Simulation summary

Compound & Space group & Case & Method & Result & expt. \\
\hline
(100) orthorhombic perovskite NbSrO3 surface & - & t_film = 5.7 Å & HISS & work function 2.3 eV & - \\
ZnBeSe2 & No. 33 & Bi_Se defect (site 1 of 2), site fraction 1/16 & MS-PBEl & net spin moment of the cell 0.998 μB; largest spin moment on one atom 0.272 μB & - \\
(10-11) AsTe2 surface & No. 164 & t_film = 15.0 Å & DFT (PBEsol) & mean distance to the nearest neighbour 2.783 Å; distance between the film's outermost nuclei 13.68 Å; shortest distance between two atoms 2.677 Å & - \\
Al2CuY & No. 12 & La_Y defect (20-fold site), site fraction 1/9 & r2SCAN meta-GGA & lattice constant a 9.463 Å; lattice constant b 5.464 Å; lattice constant c 8.968 Å; mean distance from the doped site to its 20 nearest neighbours 3.374 Å; change in volume per atom 1.037 % & - \\
(10-10) AlCu2Ba surface & No. 166 & t_film = 6.2 Å & HSE06 hybrid DFT & work function 3.0 eV & - \\
alpha-Ta2SrO6 & - & - & HSE06 hybrid DFT & calculated widest gap near the Fermi level 4.861 eV; calculated gap between filled and empty levels 4.861 eV & band gap = 4.4 eV (powder, diffuse-reflection absorption spectroscopy) \\
(010) Pb2CaTe3 surface & No. 71 & t_film = 9.6 Å & HSE06 hybrid DFT & mean distance to the nearest neighbour 3.145 Å; distance between the film's outermost nuclei 6.533 Å; shortest distance between two atoms 3.092 Å & - \\
Mg2MnCl6 & C2/m & sheet, 2 layers & HSE06 hybrid DFT & ionization potential 7.9 eV & - \\
PdRbCsSe2 & No. 12 & - & vdW-DF-cx & mean electron effective mass 0.73 electron masses & - \\
RbAg2Cl3 & Immm & (010) surface, 8.2 Å film & HSE06 hybrid DFT & mean distance to the nearest neighbour 2.731 Å; distance between the film's outermost nuclei 5.951 Å; shortest distance between two atoms 2.562 Å & - \\
(11-20) MnSrF6 surface & No. 166 & t_film = 7.1 Å & r2SCAN+rVV10 & ionization potential 9.2 eV & - \\
Zn4Cd2SnO8 & I4/mmm & - & AM05 & volume 12 Å³ per atom & - \\